Computed values

HfCo2 (space group Fd-3m); AM05 (remark: doubtful); volume 13.0 Å³ per atom [measured: volume 13.68 Å³/atom (diffraction)]
orthorhombic HgCd4S5 (space group Imm2, no. 44), ε_biax = +3% in the (001) plane; DFT-PBEsol; volume 25.1 Å³ per atom
tetragonal Tl2Pt (space group I4/mcm, no. 140); DFT-r2SCAN; volume 22.6 Å³ per atom [measured: volume 21.58 Å³/atom (diffraction)]
rhombohedral Zn3Mg4O7 (space group R-3m, no. 166), +3% axial strain in the [1-100] direction; rigid-ion Morse (force field); volume 9.5 Å³ per atom
orthorhombic Ni3PdPt2Fe2 (space group Pmm2, no. 25), -3% axial strain in the [001] direction; DFT-PBEsol; volume 12.4 Å³ per atom
tetragonal TaO2 (space group I4_1/a, no. 88); DFT-PBE; volume 11.9 Å³ per atom
tetragonal CuLi2S2 (space group I-4, no. 82); DFT-PBE; volume 17.0 Å³ per atom
alpha-MnS (space group Fm-3m, no. 225); DFT (LDA) (remark: not the ground state; doubtful); volume 13.7 Å³ per atom [measured: volume 17.82 Å³/atom (diffraction)]
Mg3ZnO4 (space group Pm-3m); DFT (LDA); volume 9.1 Å³ per atom
rhombohedral Mn2NF (space group R-3m, no. 166); DFT-PBEsol (remark: not the ground state); volume 10.1 Å³ per atom
orthorhombic FeCo (space group Pmm2, no. 25), ε_biax = -1% in the (001) plane; MACE-MPA-0 (machine-learned potential); volume 11.5 Å³ per atom [measured: unstrained FeCo (Pm-3m): volume 11.66 Å³/atom (diffraction)]
Li4Cd2SnGeS8 (space group Pm), at 0.5 GPa; PET-MAD-S 1.6 (machine-learned potential); volume 21.8 Å³ per atom